Simulation summary

* In3NPAs (P3m1, No. 156): MACE-MPA-0 (machine-learned potential) E_form 0.0 eV atom⁻¹
* InGaO3 (R-3, No. 148): WC (remark: doubtful: it includes the strain energy of another functional's geometry) E_form -1.8 eV atom⁻¹
* HfZrSe4 (C2/m, No. 12): PBE+D3(BJ) E_form -1.3 eV atom⁻¹
* monoclinic MoTe2: PET-OMat-S (machine-learned potential) (remark: doubtful: it includes the strain energy of another functional's geometry) E_form -0.2 eV atom⁻¹; vs experimental value: formation enthalpy = -84 kJ/mol (powder, 298.15 K, quoted from O'Hare and Hope)